Simulation summary

Crystal; Symmetry; Case; experiment; Theory; Result
Hf5CN4; R-3m; -; -; LDA; density of electronic states g(E) within roughly 0.2 eV on either side of the Fermi level 0.294 states/eV per atom
Ti5Si; R32; -; -; r2SCAN; density of electronic states g(E) within roughly 0.2 eV on either side of the Fermi level 0.799 states/eV per atom
Ti2CoMg; F-43m; on the lattice of Mn2CoMg; -; BEEF-vdW; "density of electronic states g(E) within roughly 0.2 eV on either side of the Fermi level 1.173 states/eV per atom; avg. Fermi velocity vF 1.935 10⁵ m/s; near-EF spin polarization 72.72 %; largest on-site spin moment 0.780 μB"
Ti4PtGa; I422; +2.4% biaxial strain in the (110) plane, other dimensions held; -; MGGAC; density of electronic states g(E) within roughly 0.2 eV on either side of the Fermi level 1.301 states/eV per atom
LaRuSi2; Cmcm; -; -; HSE06; density of electronic states g(E) within roughly 0.2 eV on either side of the Fermi level 0.325 states/eV per atom
CsCl-type RuAl; -; (110) plane strained biaxially by +1.6%; -; TASK; "density of electronic states g(E) within roughly 0.2 eV on either side of the Fermi level 0.726 states/eV per atom; avg. Fermi velocity vF 6.072 10⁵ m/s"
layered perovskite Sr2RuO4; I4/mmm; at 5 GPa; -; r2SCAN; density of electronic states g(E) within roughly 0.2 eV on either side of the Fermi level 0.463 states/eV per atom
WC-type MoN; P-6m2; -; MoN (P63mc): shear modulus = 190 GPa (ultrasonic sound velocities); LDA; "density of electronic states g(E) within roughly 0.2 eV on either side of the Fermi level 0.517 states/eV per atom; avg. Fermi velocity vF 6.525 10⁵ m/s; arithmetic mean of the Voigt and Reuss shear moduli 194.8 GPa; VRH Young's modulus 502.0 GPa; elastic stiffness constant C11 673.4 GPa; elastic stiffness constant C12 202.7 GPa"
Ca2N2Br; C2/c; -; -; BLYP; density of electronic states g(E) within roughly 0.2 eV on either side of the Fermi level 0.399 states/eV per atom
HfTiVTe6; P3m1; -; -; TM; "density of electronic states g(E) within roughly 0.2 eV on either side of the Fermi level 0.551 states/eV per atom; near-EF spin polarization 42.77 %; largest on-site spin moment 1.470 μB"
VP4; C2/c; biaxially strained by +1.5% in the (100) plane, cell otherwise fixed; -; PBEsol; "density of electronic states g(E) within roughly 0.2 eV on either side of the Fermi level 0.467 states/eV per atom; E(ε) − E(0) 5.819 meV atom⁻¹; average in-plane normal stress (+ tensile, − compressive) 3.988 GPa"
CoCuAuNi2; P4mm; -; -; r2SCAN; "density of electronic states g(E) within roughly 0.2 eV on either side of the Fermi level 0.851 states/eV per atom; near-EF spin polarization -62.76 %; largest on-site spin moment 2.075 μB"
Fe6InSb; P4/mmm; (001) plane strained biaxially by +2.4%; -; r2SCAN; "density of electronic states g(E) within roughly 0.2 eV on either side of the Fermi level 0.417 states/eV per atom; near-EF spin polarization -25.06 %; largest on-site spin moment 2.876 μB; μ_orb of the most magnetic element 0.060 μB; E(ε) − E(0) 6.546 meV atom⁻¹; average in-plane normal stress (+ tensile, − compressive) 2.685 GPa"
Ag3NO4; P-43m; -; -; PBEsol; density of electronic states g(E) within roughly 0.2 eV on either side of the Fermi level 0.109 states/eV per atom
TiTaNbMo6; P312; (0001) plane strained biaxially by -1.5%; -; PBEsol; "density of electronic states g(E) within roughly 0.2 eV on either side of the Fermi level 0.639 states/eV per atom; E(ε) − E(0) 5.766 meV atom⁻¹; average in-plane normal stress (+ tensile, − compressive) -3.954 GPa"
ZnP2; R3m; (11-20) plane strained biaxially by +1%; -; LDA; "density of electronic states g(E) within roughly 0.2 eV on either side of the Fermi level 0.326 states/eV per atom; avg. Fermi velocity vF 9.413 10⁵ m/s; E(ε) − E(0) 1.781 meV atom⁻¹; average in-plane normal stress (+ tensile, − compressive) 1.905 GPa"
Ta6PdPt; Pm-3; -; -; revTPSS; density of electronic states g(E) within roughly 0.2 eV on either side of the Fermi level 1.047 states/eV per atom
Nb2AlC; P63/mmc; cell parameters taken from Zr2AlC; unstrained Nb2AlC (P63/mmc): shear modulus = 117 GPa, Young's modulus = 286 GPa (polycrystal, ultrasonic speeds of sound); HSE06; "density of electronic states g(E) within roughly 0.2 eV on either side of the Fermi level 0.393 states/eV per atom; arithmetic mean of the Voigt and Reuss shear moduli 78.66 GPa; VRH Young's modulus 172.6 GPa; elastic stiffness constant C11 182.5 GPa; elastic stiffness constant C12 9.62 GPa; elastic stiffness constant C13 28.91 GPa"
ScSi2; Cmcm; under +4.5% shear between [010] and [100]; -; vdW-DF3-opt2; density of electronic states g(E) within roughly 0.2 eV on either side of the Fermi level 0.392 states/eV per atom
ordered InP0.5As0.5; P4/mmm; -; -; r2SCAN+D3(BJ); "density of electronic states g(E) within roughly 0.2 eV on either side of the Fermi level 0.504 states/eV per atom; avg. Fermi velocity vF 6.528 10⁵ m/s"
Zr2WAg; P4/mmm; -; -; PBEsol; "density of electronic states g(E) within roughly 0.2 eV on either side of the Fermi level 0.884 states/eV per atom; avg. Fermi velocity vF 3.788 10⁵ m/s"
Hf3Pt; Pm-3n; -; -; TM; density of electronic states g(E) within roughly 0.2 eV on either side of the Fermi level 1.103 states/eV per atom
CoNiW2P4; P-3m1; under +1.5% shear between [0001] and [1-100]; -; r2SCAN; "density of electronic states g(E) within roughly 0.2 eV on either side of the Fermi level 0.310 states/eV per atom; E(ε) − E(0) 1.516 meV atom⁻¹; stress in shear 2.460 GPa"
HgHF; P4/nmm; -; -; GAM; density of electronic states g(E) within roughly 0.2 eV on either side of the Fermi level 0.194 states/eV per atom